Simulation summary

Ba₂Ti₇O₁₆ (barium titanium oxide) (space group R3̄, no. 148) by HSE06 => calculated min. direct gap 4.08 eV, calculated band gap including spin-orbit coupling 4.00 eV
K2ZrH6 (space group Ama2) by HSE06 => calculated min. direct gap 4.32 eV, calculated band gap including spin-orbit coupling 4.25 eV
orthorhombic perovskite TbRhO₃ by HSE06 (remark: 4f levels left out) => calculated min. direct gap 2.58 eV
RbSbCl2F2 (space group P2/c) by HSE06 => calculated min. direct gap 4.59 eV, calculated band gap including spin-orbit coupling 4.50 eV, calculated lowest direct energy gap with spin–orbit effects 4.53 eV
Fr₂NaCuF₆ (francium sodium copper fluoride) (space group Fm3̄m, no. 225) by HSE06 => calculated min. direct gap 3.80 eV, calculated band gap including spin-orbit coupling 3.29 eV
TlCd₂SbO₆ (space group R3, no. 146) by HSE06 => calculated min. direct gap 1.54 eV, calculated band gap including spin-orbit coupling 1.47 eV, calculated lowest direct energy gap with spin–orbit effects 1.53 eV
K₃Na₃FeCl₈ (potassium sodium iron chloride) (space group C2/m, no. 12) by HSE06 => calculated min. direct gap 3.91 eV
yttrium orthovanadate (space group I4₁/amd, no. 141) by GW (G₀W₀@r2SCAN) => calculated min. direct gap 5.20 eV, Z_VBM 0.75, QP weight at the CBM 0.76, calculated band gap including spin-orbit coupling 5.20 eV, calculated lowest direct energy gap with spin–orbit effects 5.20 eV; vs experiment: optical gap 3.78 eV (at an unstated temperature, by optical absorption, on a single crystal), band gap 3.8 eV (zircon, single crystal, optical absorption and reflectance)
CsGaO₂ (cesium gallium oxide) (space group Pbca, no. 61) by HSE06 => calculated min. direct gap 4.98 eV, calculated band gap including spin-orbit coupling 4.98 eV
RbNaBeBr₄ (rubidium sodium beryllium bromide) (space group P2₁/m, no. 11) by HSE06 => calculated min. direct gap 5.56 eV, calculated band gap including spin-orbit coupling 5.49 eV
KTl₂In₃Br₆ (potassium thallium indium bromide) (space group C2/m, no. 12) by r2SCAN+rVV10 => calculated min. direct gap 2.04 eV, calculated band gap including spin-orbit coupling 1.87 eV
Cs₂NaGaCl₆ (cesium sodium gallium chloride) (space group P3̄m1, no. 164) by HSE06 => calculated min. direct gap 4.81 eV, calculated band gap including spin-orbit coupling 4.81 eV
Na3Tl3CaBr8 (space group R-3m) by HSE06 => calculated min. direct gap 4.23 eV, calculated band gap including spin-orbit coupling 3.39 eV, calculated lowest direct energy gap with spin–orbit effects 3.97 eV
C9H16N2O7S (space group P21) by HSE06 => calculated min. direct gap 5.09 eV, calculated band gap including spin-orbit coupling 4.92 eV
KTi₅Se₈ (potassium titanium selenide) (space group C2/m, no. 12) by HSE06 => calculated min. direct gap 0.72 eV
BaSnRuO₆ (barium tin ruthenium oxide) (space group P3̄1c, no. 163) by HSE06 => calculated min. direct gap 1.72 eV